First-principles data

We ran r²SCAN+rVV10 on AlAuPd [#189] and found that its shear modulus is 44.3 GPa and its Young's modulus is 122 GPa.

We ran DFT-r2SCAN on PtNb [#59] and found that its density is 14.72 g/cm³, its energy above competing phases is 49 meV/atom, its cohesive energy is 6.72 eV/atom and its states at Fermi level is 0.69 per eV per atom.

We ran DFT-r2SCAN on Sr2GeAs4 [#122] and found that its bulk modulus is 40 GPa.

We ran DFT-r2SCAN on Ti2P3 [#194] and found that its net moment is 0.0 μB/atom.

We ran r²SCAN, against HSE06's band edges on an Au interstitial in geikielite (TiMgO3) [#148] and found that its defect's deepest level, from the nearer band edge is 2.59 eV.

When BiIn3Rh6S4 [#10] is calculated with DFT-HSE06, the energy of formation is -0.7 eV/atom.

When Al2BeO4 [#164] is calculated with DFT-r2SCAN, the electronic permittivity by r2SCAN is 2.99.

When monoclinic Ag2Te is calculated with r²SCANh, the net moment is 0.0 μB/atom.

We ran r²SCAN+D4 on LaTe3 [#11] and found that its theoretical band gap is 0.0 eV. As measured, LaTe3 (Cmcm) has a band gap of 0 eV (a metal, no gap).

When W3Te2S4 [#5] is calculated with an optimally tuned hybrid with spin-orbit coupling, the theoretical band gap is 1.2 eV.

When Pd2BiTe2 [#194] is calculated with DFT-r2SCAN, the shear modulus is 16 GPa and the Young's modulus is 43 GPa.

When Mo2MnLu2O12 [#60] is calculated with DFT-r2SCAN, the bulk modulus is 21 GPa.

We ran DFT-r2SCAN on Ti4GeBi2 [#140] (remark: the magnetic order is undecided) and found that its largest atomic moment is 0.72 μB, its magnetisation is 0.09 T, its size of the spin polarisation at Fermi level is 6 % and its lead of parallel spins over the best other order is -4 meV per magnetic atom.

When Cd3GeTe4 [P-43m] is calculated with DFT-r2SCAN, the energy of formation is -0.3 eV/atom.

We ran an optimally tuned hybrid with spin-orbit coupling on CaBaLi3PN4 [#4] and found that its theoretical band gap is 3.6 eV.

We ran DFT-r2SCAN on Pt4LaB [#191] and found that its density is 15.39 g/cm³, its energy above competing phases is 3 meV/atom, its cohesive energy is 6.36 eV/atom and its states at Fermi level is 0.28 per eV per atom.

We ran r²SCAN+rVV10 on 1T'-TaTe2 and found that its energy of formation is -0.4 eV/atom.

When pyrochlore Rh2Tl2O7 is calculated with DFT-r2SCAN, the net moment is 0.2 μB/atom.

We ran band alignment (HSE06, as a correction to r²SCAN) on the TiScCu2SrNaS6 (10-1) surface [#4] (against: TiO2) and found that its barrier for electrons from rutile TiO2 by HSE06 is 1.22 eV, its barrier for holes from rutile TiO2 by HSE06 is -3.47 eV and its limiting barrier from rutile TiO2 by HSE06 is -3.47 eV.

We ran DFT-r2SCAN on SrNaP [#216] (elements: metals) and found that its energy of the cheapest swap of two unlike atoms is 0.61 eV.

We ran DFT-r2SCAN on CrNb4Sb4 [#87] and found that its energy of formation is -0.2 eV/atom.

We ran DFT-r2SCAN on the TlIrSm4 (311) surface [#216] and found that its surface energy is 1.1 J/m2.

When the (210) surface of Tm2InSi2 [P4/mbm] is calculated with DFT-r2SCAN, the work function is 4.1 eV.

We ran DFT-HSE06 on FeNb2O6 [Pbcn] and found that its theoretical band gap is 2.0 eV. Measurements on FeNb2O6 (Pbcn) find an optical gap of 2.08 eV (columbite, Fe2+ to Nb5+ charge-transfer transition).